Computed values

Co3 Ti4 W1 in P4/mmm, No. 123 by HSE06 -> calculated band gap 0.00 eV
Mo1 S4 W1 in P-6m2, No. 187, (0001) biaxial strain, ε = +3% by optB88-vdW -> calculated smallest direct gap 1.197 eV; vs measured: unstrained Mo1 S4 W1 (alloy, P63/mmc): smallest direct gap 1.85 eV (photoluminescence)
Ge4 Mn1 S2 Se3 in R3m, No. 160 by PBEsol (remark: not the ground state) -> density 5.346 g/cm³, mean distance to the nearest neighbour 2.648 Å, lattice constant a 3.841 Å, lattice constant c 47.15 Å, mean distance from the Mn site to its 3 nearest neighbours 2.510 Å
Mn5 Si1 in R32, No. 155 by TM -> density of states within about 0.2 eV of the Fermi level 1.275 states/eV per atom, spin polarisation near the Fermi level -5.26 %, largest spin moment on one atom 1.271 μB
Hf2 S1 Se1 Sn1 Te4 in P1, No. 1 by rVV10 -> mean distance from Te to its 3 nearest neighbours 2.996 Å
gamma-TiCu in P4/nmm, +2.4% biaxial strain in the (100) plane, other dimensions held by r2SCAN -> lowest optical phonon at the zone centre (negative if imaginary) 165.3 cm⁻¹
Ga4 S1 Se2 Te1 in Cm, No. 8 by r2SCAN+rVV10 -> hole mass (harmonic mean over directions) 0.377 m_e
Ag2 Ba2 S5 Se1 Y2 in Cm, No. 8, same cell size and shape as Ba2La2Ag2SeS5 by r2SCAN (remark: without LO-TO splitting) -> highest zone-center phonon 254 cm⁻¹
Ca1 O4 Sr3 in Cmmm, No. 65 by rigid-ion Morse (force field) -> shear modulus (Hill average) 46.10 GPa, Young's modulus (Hill average) 117.0 GPa, Poisson's ratio (Hill average) 0.269, longitudinal speed of sound in a polycrystal 5.555 km/s, transverse speed of sound in a polycrystal 3.123 km/s, elastic Debye temperature 409.6 K
antiperovskite Ca3SnO in Pm-3m, No. 221, (111) biaxial strain, ε = +1.5% by vdW-DF2 -> energy relative to the unstrained cell 3.914 meV/atom, mean in-plane stress, positive in tension 1.801 GPa
C2 Zr3 in R-3m, No. 166 by HSE06 -> density of states within about 0.2 eV of the Fermi level 0.332 states/eV per atom
Hf1 Pt1 Se3 Te1 in P3m1, No. 156 by HSE06+D3(BJ) -> density of states within about 0.2 eV of the Fermi level 0.094 states/eV per atom
Al2 Ge1 Zr1 in I4/mmm, No. 139 by rev-vdW-DF2 -> density of states within about 0.2 eV of the Fermi level 0.426 states/eV per atom, mean Fermi velocity 4.906 10⁵ m/s
Cu1 O4 Sc2 in P4/ncc, No. 130 by r2SCAN (remark: not the ground state) -> lowest optical phonon at the zone centre (negative if imaginary) 135.6 cm⁻¹
MgPb2S2Se in I4/mmm, at 2 GPa by PBEsol -> volume 23.3 Å³ per atom
Al1 Cs1 H6 Na1 Rb1 in F-43m, No. 216, (001) biaxial strain, ε = -0.5% by r2SCAN (remark: without LO-TO splitting) -> highest zone-center phonon 1472 cm⁻¹